Formula & Space group & System & experiment & Theory & Remark & Volume [Å³ per atom] \\
\hline
Sn$_{4}$SiCGe$_{4}$ & P1 & at 1 GPa & - & PET-OMat-S+D3(BJ) (machine-learned potential) & - & 23.6 \\
GeSnC & P2/c & - & - & r²SCAN & - & 19.6 \\
C$_{4}$H$_{20}$Cl$_{6}$Ir$_{2}$O$_{6}$ & P-1 & - & - & PET-OMat-S+D3(BJ) (machine-learned potential) & - & 11.0 \\
strontium niobium sulfide SrNb$_{2}$S$_{6}$ & P-31m & - & - & HSE & - & 24.8 \\
ordered PtS$_{1.6}$Se$_{0.4}$ & P-3m1 & +2% uniaxial strain along [1-100] & - & r2SCAN+D3(BJ) & - & 19.0 \\
UFe4Al & F-43m & - & - & rMS-RPBEl & doubtful & 13.6 \\
zinc lutetium aluminum telluride ZnLuAlTe$_{4}$ & I-4 & - & - & HSE & - & 35.3 \\
intermetallic FeIr$_{2}$Al$_{4}$ & P4/mmm & - & - & BEEF-vdW & - & 14.6 \\
lead cadmium sulfide Pb$_{2}$CdS$_{3}$ & I4/mmm & +0.5% biaxial strain in the (110) plane & - & GGA-PBEsol & - & 24.2 \\
cubic germanium(II) telluride & Fm-3m & - & volume = 27.27 Å³/atom (diffraction) & optB86b-vdW & - & 26.9 \\
Ti$_{4}$CN$_{3}$ & Cmmm & -1.6% uniaxial strain along [010] & - & PET-OMAD-S (machine-learned potential) & - & 9.3 \\
HfMg$_{2}$PO$_{6}$ & R3 & - & - & r²SCAN & - & 11.4 \\
LaSi3 & Pm-3m & - & - & HSE & - & 19.7 \\
vanadium nickel germanide VNi$_{2}$Ge & I4/mmm & - & - & GGA-PBEsol & - & 11.8 \\
manganese rhodium phosphide MnRhP & P-62m & - & - & SevenNet-l3i5 (machine-learned potential) & - & 12.7 \\
intermetallic Mg$_{4}$Au$_{3}$Ga & R-3m & - & - & GGA-PBEsol & - & 17.5 \\
intermetallic Cu$_{7}$Pb & Fm-3m & - & - & r2SCAN+SOC & - & 13.2 \\
Co$_{2}$Si (dicobalt silicide) & P6$_{3}$/mmc & - & Co2Si (Pnma): volume = 10.89 Å³/atom (diffraction) & GGA-PBEsol & - & 10.4 \\
intermetallic Rh$_{3}$Zn & Imm2 & - & - & r²SCAN & - & 13.7 \\
Hf3NbO8 & Cmmm & +4.5% uniaxial strain along [010] & - & PET-MAD-S 1.6 (machine-learned potential) & - & 11.0 \\
SiGe$_{4}$C$_{3}$ & I-42m & +4.5% biaxial strain in the (100) plane & - & SCAN+rVV10 & - & 14.8 \\
BaHSI & P63mc & - & - & SevenNet-0 (machine-learned potential) & - & 34.7 \\
AlB$_{2}$N$_{2}$P & P3m1 & at 6 GPa & - & HSE & - & 9.1 \\
ordered ZrAuAl$_{0.25}$Ga$_{0.75}$ & P-43m & +3% uniaxial strain along [001] & - & PET-OMat-S (machine-learned potential) & - & 21.1 \\
PbHgCu$_{2}$SeTe$_{3}$ & Cm & - & - & GGA-PBEsol & - & 28.9 \\
titanium nitride Ti$_{4}$N$_{5}$ & I4/m & - & - & PET-OMat-S (machine-learned potential) & - & 10.3 \\
calcium cadmium niobium oxide CaCdNb$_{4}$O$_{12}$ & C2/m & -1% uniaxial strain along [010] & - & HSE & - & 13.0 \\
ordered La$_{2}$GeS$_{0.5}$Se$_{0.5}$ & P2/m & - & - & MACE-MPA-0 (machine-learned potential) & - & 29.3 \\
Xe (xenon) & Im-3m & - & - & PET-OMat-S+D3(BJ) (machine-learned potential) & - & 63.7 \\
MgLi$_{2}$SiTe$_{4}$ & I-4 & - & - & PET-OMat-S (machine-learned potential) & - & 31.3 \\
SrNiRuGe2 & I-4m2 & -0.8% biaxial strain in the (100) plane & - & PET-OMat-S (machine-learned potential) & - & 18.7 \\
copper selenide Cu$_{9}$Se$_{8}$ & Fm-3m & - & - & SevenNet-l3i5 (machine-learned potential) & - & 19.3 \\